{"compound": "ordered Cd0.25Zn0.75Se", "space_group": "#121", "system": "share: 16", "experiment": "Cd0.25Zn0.75Se (alloy, F-43m): band gap 2.46 eV (film, 15 K, photoluminescence)", "method": "PBE0 with 16% exact exchange", "band gap by PBE0 with 16% exact exchange [eV]": 2.14}
{"compound": "ordered Hf0.75Ti0.25N", "space_group": "#166", "system": "(01-18)-oriented surface", "method": "r²SCAN", "surface energy [J/m2]": 1.6}
{"compound": "alpha-As2Te3", "space_group": "C2/m", "system": "(401) surface", "method": "r2SCAN+rVV10", "surface energy [J/m2]": 0.2}
{"compound": "ZnNiTb2Ge2H4", "space_group": "#187", "method": "r²SCAN", "remark": "4f levels left out", "calculated band gap [eV]": 0.0}
{"compound": "VMn3S4", "space_group": "#221", "method": "r2SCAN+rVV10", "net magnetic moment [μB/atom]": 0.0}
{"compound": "Mg7Co4CuH24", "space_group": "R3m", "method": "r²SCAN", "density [g/cm³]": 3.17, "energy above competing phases [meV/atom]": 52, "cohesive energy [eV/atom]": 2.72, "states at Fermi level [per eV per atom]": 0.08}
{"compound": "Mg6GeAsN2", "space_group": "#225", "method": "r²SCAN", "volume [Å³/atom]": 15}
{"compound": "ordered NiGa0.5Al0.5", "space_group": "#225", "method": "r²SCAN", "bulk modulus [GPa]": 179}